DFT results

TiPt2NiSi4 [Pm], -1% uniaxial strain parallel to [010] by DFT (PBE) => lattice constant a 5.529 Å, lattice constant b 3.472 Å, lattice constant c 6.146 Å, density 8.571 g/cm³, mean distance to the nearest neighbour 2.427 Å, shortest distance from Pt to its first shell of neighbours 2.427 Å
B20 manganese monosilicide [P213] by DFT (PBEsol) => lattice constant a 4.470 Å, density 6.173 g/cm³, mean distance to the nearest neighbour 2.258 Å, shortest distance from Mn to its first shell of neighbours 2.258 Å, longest distance from Mn to its first shell of neighbours 2.742 Å; vs measured: a = 4.556 Å (diffraction), density 5.9 g/cm³ (given as specific gravity)
Ba2SrTi3O9 [Cmmm], biaxially strained by +2% in the (001) plane by DFT (PBEsol) => lattice constant a 5.697 Å, lattice constant b 17.07 Å, lattice constant c 3.897 Å, density 5.694 g/cm³, mean distance to the nearest neighbour 2.142 Å, shortest distance from Ba to its first shell of neighbours 2.799 Å
ordered InSe0.5S0.5 [R3m], +1.5% uniaxial strain parallel to [0001] by PBE+D3(BJ) => lattice constant a 3.952 Å, lattice constant c 24.90 Å, density 5.040 g/cm³, mean distance to the nearest neighbour 2.598 Å, shortest distance from S to its first shell of neighbours 2.555 Å, longest distance from S to its first shell of neighbours 2.555 Å